Simulation summary

Crystal & Space group & Case & Theory & Remark & Result & experiment \\
\hline
In2Ti2O7 & C2/m & - & MS-B86bl & doubtful: it includes the strain energy of another functional's geometry & formation energy per atom -2.26 eV atom⁻¹ & - \\
orthorhombic antiperovskite Ba3GeO (001) & - & film thickness 11.2 Å & HSE06 hybrid DFT & - & E_surf 0.42 J/m² & - \\
Ir5 Rh1 (110) & Amm2 & film thickness 4.6 Å & DFT (PBEsol) & - & E_surf 3.02 J/m² & - \\
ZrTe2 (zirconium ditelluride) & P6_3mc & - & TM & - & density of states within about 0.4 eV of the Fermi energy 0.328 states/eV per atom & - \\
Ge1 Si2 Sn3 & I-4m2 & neutral germanium vacancy (VGe), relative to the pure elements, supercell of 30 atoms & HSE06 hybrid DFT & doubtful: it includes the strain energy of another functional's geometry & E_f 2.47 eV & - \\
L12 NbRh3 & - & palladium substituting for rhodium (PdRh), doped with 16.7% palladium & DFT (PBEsol) & - & density of states within about 0.4 eV of the Fermi energy 0.629 states/eV per atom & - \\
HfTiNi2GaBi & Fdd2 & - & SevenNet-l3i5 (machine-learned potential) & - & transverse elastic wave velocity in the polycrystal 1.773 km s⁻¹; ΘD (elastic) 226.6 K & - \\
Sc4AsTe3Se & Cm & - & r2SCAN meta-GGA & - & average nearest-neighbor distance around Se (CN = 5) 2.835 Å; average nearest-neighbor distance around Te (CN = 5) 2.936 Å & - \\
Sc2AsSe & - & (11-20) film, about 10 Å thick ({110} on the underlying cubic axes), with Bi for the outermost Sc & HSE06 hybrid DFT & - & density of states within about 0.2 eV of the Fermi energy 0.211 states/eV per atom & - \\
A15 Mo3Ir & - & gallium substituting for iridium (GaIr), 1/8 substitution & r2SCAN+SOC & doubtful: it includes the strain energy of another functional's geometry & ΔE_sub -0.26 eV & - \\
FeGe2 (iron digermanide) & I4/mcm & - & HSE06 hybrid DFT & - & density of states within about 0.4 eV of the Fermi energy 0.216 states/eV per atom; spin polarisation near the Fermi level 25.54 %; maximum atom-resolved spin moment 2.418 μB & ordered moment = 1.2 μB (tetragonal Al2Cu type, for Fe) \\
Al1 Nb1 Ti1 W1 & F-43m & - & r2SCAN meta-GGA & doubtful: the gap is so narrow that the bands may be crossed or inverted & computed band gap 0.02 eV & - \\
Hf3 S4 Te2 & C2/m & two-dimensional structure, layer count 2 & r2SCAN+SOC & - & work function 5.01 eV & - \\
S4 Sb2 Sr3 Te2 & R-3m & - & HSEsol & - & computed maximum bandgap in the neighbourhood of the Fermi energy 1.202 eV; computed energy of the lowest unoccupied state relative to the highest occupied state 1.202 eV & - \\
GeS2 (germanium(IV) sulfide) & Fdd2 & tungsten substituting for germanium (WGe) (site 2 of 2), 1/12 substitution & MACE-MPA-0 (machine-learned potential) & doubtful: it relaxed to a cell whose proportions differ from the given one's by over 8% & ΔE_sub 0.35 eV & - \\
Cl6 Li2 Te1 & P-31m & two-dimensional structure, layer count 3 & PBEsol+D3(BJ) & - & electron effective mass m* 1.16 mₑ & - \\
eta-AuSn4 & Ccce & - & r2SCAN meta-GGA & - & average volume per atom 25.5 Å³/atom & AuSn4 (Aea2): volume = 24.84 Å³/atom (diffraction) \\
C7 N1 Ta4 Ti4 & I-42m & intermediate pair configuration & HSE06 hybrid DFT & doubtful: it includes the strain energy of another functional's geometry & pair association energy (negative favors association) 0.165 eV & - \\
LiZnBO3 & P-1 & Ga substituting for B (site 2 of 2), 1 in 8 & r2SCAN meta-GGA & - & ΔE_sub 2.78 eV & - \\
Zr2InAl & I-4m2 & (100) surface, 4.1 Å film & DFT (PBEsol) & - & work function 3.87 eV & - \\
N1 Ta1 W1 (11-20) & P3m1 & film thickness 7.6 Å & vdW-DF & - & density of states within about 0.2 eV of the Fermi energy 0.646 states/eV per atom & - \\
F5 Na1 Nb1 O1 Rb2 & I4mm & neutral rubidium vacancy (VRb), 30 atoms per supercell & WC & doubtful: the average over energy may be far from the value at the Fermi level itself, and can even change the other way & density of states within about 0.4 eV of the Fermi energy 0.293 states/eV per atom & - \\
C2 S1 Sb1 Zr4 & P-6m2 & neutral zirconium vacancy (VZr) (site 2 of 2), relative to the pure elements, supercell of 32 atoms & DFT (PBEsol) & - & E_f 4.50 eV & - \\
Ti3AlC & R-3m & Cl substituting for C, 1 in 7 & PBEsol+DMFT & - & largest long-lived d-shell local moment in the paramagnetic state 0.199 μB; max. d-shell μ_inst 1.655 μB & - \\